r2SCAN+rVV10 gives tetragonal Cu$_{2}$Sn$_{2}$O$_{5}$ (P4$_{2}$, No. 77) a volume of 11.8 Å³ per atom.
r2SCAN+U+rVV10 gives MgGeTeO6 (P312) a density ρ of 5.53 g/cm³.
r²SCAN gives tetragonal Ta$_{4}$N (P$\bar{4}$2$_{1}$m, No. 113) a volume of 15.6 Å³ per atom.
PET-MAD, harmonic, on a structure that the potential relaxed and DFT didn't predicts that monoclinic HfNb$_{2}$O$_{7}$ (C2/c, No. 15) has a wavenumber of the lowest-lying q = 0 optical phonon computed with an ML potential (negative for an unstable mode) of 97 cm-1, an ω$_{max}$(Γ) (MLIP, no LO-TO splitting) of 893 cm-1, a minimum phonon frequency over cell-doubling q-points with a machine-learned interatomic potential (negative values denote imaginary frequencies) of 36 cm-1, an imaginary soft-mode frequency from an ML potential (most negative value, 0 if none) of 0 cm-1, a maximum phonon frequency (machine-learning potential) of 910 cm-1 and a MLIP-predicted mean phonon wavenumber of 358 cm-1.
r²SCAN gives monoclinic V$_{2}$ZnSi$_{3}$ (C2, No. 5) a density ρ of 5.37 g/cm³, a decomposition energy ΔE$_{d}$ (compound minus competing phases) of 150 meV atom⁻¹, a cohesive energy E$_{c}$ of 4.40 eV atom⁻¹ and a density of states at the Fermi energy of 0.39 per eV per atom.
r2SCAN+rVV10 predicts that Au4S (Cmme) has a volume of 21.0 Å³ per atom.
vdW-DF3-opt2 predicts that Sb2Te2S (R-3m) has a density ρ of 5.92 g/cm³, a decomposition energy ΔE$_{d}$ (compound minus competing phases) of -4 meV atom⁻¹ and a density of states at the Fermi energy of 0.00 per eV per atom.
r2SCAN+rVV10 predicts that trigonal Hf$_{2}$SnO$_{6}$ (P$\bar{3}$m1, No. 164) has a heat of formation of -2.96 eV atom⁻¹.
r2SCAN+DMFT at 600 K with a fixed double counting gives cubic ScZr$_{4}$Ti$_{3}$Fe$_{16}$ (P$\bar{4}$3m, No. 215) (double counting: fixed, bands: r2scan, kelvin: 600) a magnetic-ion character at the poorer band edge in DMFT, set to 0 if gapless or if a wide band determines the gap of 0.00 %.
r2SCAN+U gives the (10$\bar{1}$4) facet of rhombohedral SrYMnFeO$_{6}$ (R3, No. 146) (remark: may be polar) a γ$_{surf}$ of 1.29 J m-2.
optB86b-vdW predicts that Zn2ScAlS5 (P3m1, No. 156) has a volume of 20.0 Å³ per atom.
r²SCAN predicts that cubic Sc$_{16}$PtGa$_{6}$Al$_{9}$ (Fm$\bar{3}$m, No. 225) has a heat of formation of -0.56 eV atom⁻¹.
Measurements on CaSn3 (Pm-3m) find a formation enthalpy of -180 kJ/mol, or -0.466 eV per atom (give or take 0.044, at 298 K). r²SCAN predicts that cubic CaSn$_{3}$ (Pm$\bar{3}$m, No. 221) has a heat of formation of -0.36 eV atom⁻¹.
r2SCAN+rVV10 gives ErH2(BH4) (Ibam, No. 72) a volume of 8.4 Å³ per atom.
r²SCAN gives trigonal ZrB$_{8}$ (P$\bar{3}$m1, No. 164) a volume of 8.4 Å³ per atom.
r²SCAN predicts that monoclinic Ga$_{3}$ZrO$_{6}$ (C2/m, No. 12) has a net magnetization of 0.00 Bohr magnetons per atom.